With AM05, we obtain for Cs2H2SSe in P-1 a theoretical smallest direct gap of 2.923 eV.
Calculations on orthorhombic AlCd<sub>2</sub>AgS<sub>4</sub> in Aem2, orthorhombic with r2SCAN+D3(BJ) (remark: doubtful: it includes the strain energy of another functional's geometry) yield an energy relative to the I-42m order of 42.32 meV/atom.
Calculations on a sheet of WMoS3Se (-2% uniaxial strain in its plane, at right angles to a shortest lattice vector) with revTPSS (remark: doubtful) yield a mean electron mass of 0.44 electron masses.
Calculations on A15 Mo3Pt in Pm-3n with hybrid DFT (HSE06) yield a volume of 15.3 Å³ per atom. When it is measured, the volume is 15.50 Å³/atom (diffraction).
Calculations on Be2C3 in Pnnm with hybrid DFT (HSE06) yield a volume of 8.1 Å³ per atom.
With DFT (PBEsol), we obtain for Tl2CdSiS4 in I-42m a theoretical band gap of 0.89 eV.
With r2SCAN+rVV10, we obtain for HfGaIr2 in Fm-3m a volume of 15.6 Å³ per atom.
Calculations on rhombohedral MgK<sub>2</sub>Rb<sub>2</sub>P<sub>2</sub> in R-3m, rhombohedral with DFT (PBEsol) yield an energy of formation of -0.30 eV per atom.
With PET-MAD-S 1.6 (machine-learned potential), we obtain for Hf5Au3 in P4/mmm (+3% shear strain between [110] and [001]) an energy relative to the unstrained cell of 4.047 meV/atom and a shear stress of 2.170 GPa.
With DFT (PBEsol), we obtain for orthorhombic AuNb<sub>4</sub> in Fmmm, orthorhombic (ε_[001] = +1.2%, uniaxial) a theoretical band gap of 0.00 eV.
Calculations on hexagonal Al<sub>3</sub>NiCoIrZr<sub>3</sub> in P-62m, hexagonal with DFT (LDA) yield a density of states within about 0.4 eV of the Fermi level of 0.535 states/eV per atom.
Calculations on tetragonal TiPb<sub>2</sub>O<sub>4</sub> in I4/mmm, tetragonal (fixed Ca<sub>2</sub>TiO<sub>4</sub> cell) with DD-RSH-CAM yield a theoretical band gap of 2.39 eV.
With DFT (PBEsol), we obtain for Li2AgAsSeS3 in Cm (-1.2% biaxial strain in the (100) plane) a volume of 20.9 Å³ per atom.
With BEEF-vdW, we obtain for LiMnAu2 in Fm-3m (spins parallel) a volume of 16.6 Å³ per atom.
With PET-OMat-S (machine-learned potential), we obtain for cubic NiPdScCd in P-43m, cubic a shear modulus (Hill average) of 23.24 GPa, a Young's modulus (Hill average) of 64.95 GPa, a highest zone-centre vibration of the computed cell of 270.5 cm⁻¹, an energy relative to the F-43m order of 19.89 meV/atom and a Poisson's ratio (Hill average) of 0.398.
With rVV10, we obtain for Nb2VW3 in P4/mmm a density of states within about 0.2 eV of the Fermi level of 0.736 states/eV per atom.
Calculations on tetragonal NbPO<sub>5</sub> in P4/nmm, tetragonal with DFT (r2SCAN) yield a volume of 12.1 Å³ per atom. In experiments on NbPO5 (P4/n), the volume is 11.97 Å³/atom (298 K, diffraction).
With DFT (PBEsol), we obtain for rhombohedral BiAgSe<sub>2</sub> in R-3m, rhombohedral (under 6 GPa pressure) a volume of 22.1 Å³ per atom. As measured, BiAgSe2 (R-3m) at ambient pressure has a volume of 24.77 Å³/atom (diffraction).
With DFT (LDA), we obtain for cubic InRu<sub>2</sub>Ta in Fm-3m, cubic (+4.5% [110]/[001] shear strain) an energy relative to the unstrained cell of 12.23 meV/atom and a shear stress of 5.758 GPa.
With MACE-MPA-0 (machine-learned potential), we obtain for tetragonal MnSmGe in P4/nmm, tetragonal a lowest optical phonon at the zone centre (negative if imaginary) of 80.16 cm⁻¹.
Calculations on trigonal V<sub>5</sub>NbC<sub>3</sub> in P31m, trigonal with PET-OMAD-S (machine-learned potential) yield an elastic constant C44 of 57.80 GPa, a Poisson's ratio (Hill average) of 0.321, a longitudinal speed of sound in a polycrystal of 7.149 km/s, a transverse speed of sound in a polycrystal of 3.669 km/s and an elastic Debye temperature of 547.9 K.
Calculations on orthorhombic TiBaO<sub>3</sub> (+4.5% [010]/[100] shear strain) with vdW-DF-C09 (remark: doubtful) yield a hole mass (harmonic mean over directions) of 1.143 m_e.
Calculations on cubic Pd in Im-3m, cubic with AM05 yield a density of states within about 0.2 eV of the Fermi level of 1.298 states/eV per atom and a mean Fermi velocity of 4.721 10⁵ m/s.
Calculations on monoclinic B<sub>4</sub>N<sub>2</sub>PAs in Cm, monoclinic with MS-B86bl (remark: doubtful: it includes the strain energy of another functional's geometry) yield an energy of formation of -0.01 eV per atom.